compound	symmetry	case	functional	remark	result	experimental value
BaSrPBr	R3m	-	vdW-DF2	-	calculated lowest direct bandgap 1.426 eV	-
La2NbAsO8	I-4m2, No. 119	-	HSE	-	calculated lowest direct bandgap 6.068 eV	-
La3AlS	Pm-3m, No. 221	cell parameters taken from La3ScS	r²SCAN	-	average DOS within approximately ±0.2 eV of the Fermi level 0.612 states/eV per atom	-
CoNi2Ga	P4/mmm	on the lattice of PtNi2Ga	r²SCAN	-	magnetization M 0.6 μ_B/atom	-
CuScSe2	P4/mmm	-	GGA-PBEsol	-	atomic volume 19 Å³/atom	-
Au4Al3	I4/mmm, No. 139	sheared by +1.8% between the [110] and [001] axes	SevenNet-0 (machine-learned potential)	without LO-TO splitting	ω_max(Γ) 308 1/cm	-
Ca3PBr3	Pm-3m	-0.5% uniaxial strain along [001]	DFT-LDA	doubtful	average high-frequency dielectric constant 5.528; long-wavelength index of refraction (isotropic average) 2.351	-
MnPd2PtO6	Cmmm, No. 65	(001)-plane biaxial strain: +1.5%	GGA-PBEsol	-	magnetization M 0.3 μ_B/atom	-
Fr2CuAgO4	Amm2, No. 38	uniaxial [100] strain of +3%	DD-r2SCANH	-	calculated lowest direct bandgap 3.975 eV	-
In5N2As2Sb	R3m, No. 160	-	HISS	-	atomic volume 23 Å³/atom	-
CdMg3Se2STe	Cm, No. 8	-	LAK	-	CBM effective mass 0.25 mₑ	-
orthorhombic InVO4	-	uniaxial [100] strain of +0.8%	DFT-LDA	-	strain energy Es 0.377 meV/atom; axial stress under uniaxial loading (tensile positive) 1.153 GPa	-
AuInAt4	I-4, No. 82	cell parameters taken from AgInAt4	GGA-PBEsol	-	calculated lowest direct bandgap 0.683 eV	-
gamma-TeO2	-	-	r²SCAN	doubtful: two programs disagree under PBEsol	unit-cell edge length a 4.434 Å	a = 4.343 Å (single crystal, 296 K, single-crystal X-ray diffraction, on the paper's own axes)
MoNi	P4/nmm, No. 129	-	r²SCAN	-	enthalpy of formation 0.1 eV per atom	-
Mg5S3SeTe	Imm2, No. 44	0.5 GPa	TASK	-	calculated energy gap 3.6 eV	-
V2SbS	R3m	-	optB86b-vdW	-	average DOS within approximately ±0.2 eV of the Fermi level 1.195 states/eV per atom; mean carrier speed at the Fermi energy 2.306 10⁵ m/s	-
CsRb4ICl4	Imm2, No. 44	-	HSE	-	frequency of the highest optical mode at Γ in the computed cell 141.6 1/cm; CsRb4I5–CsRb4Cl5 mixing energy (Immm endmembers as reference) 15.42 meV/atom	-
Ti2Rh	I4/mmm, No. 139	(001)-plane biaxial strain: -1.2%	SG4	-	atomic volume 15 Å³/atom	-
ZrRuIr6	P4/mmm, No. 123	-	SCAN	-	enthalpy of formation -0.4 eV per atom	-
LiY2C3O9F	P-6m2, No. 187	-	GGA-PBEsol	-	atomic volume 10 Å³/atom	-
Ca2BiBr	R-3m, No. 166	uniaxial [0001] strain of +2%	MN15	-	calculated lowest direct bandgap 1.752 eV	-
zinc-blende GaN	-	biaxially strained by -2.4% in the (001) plane, cell otherwise fixed	r2SCANh	-	calculated lowest direct bandgap 3.147 eV	unstrained GaN (zincblende, F-43m): band gap 3.3 eV (0 K)
Ba3SrNb2O9	P-3m1, No. 164	(0001)-plane biaxial strain: +1.2%	r²SCAN	-	atomic volume 16 Å³/atom	unstrained Ba3SrNb2O9 (P63/mmc): volume 16.33 Å³/atom (diffraction)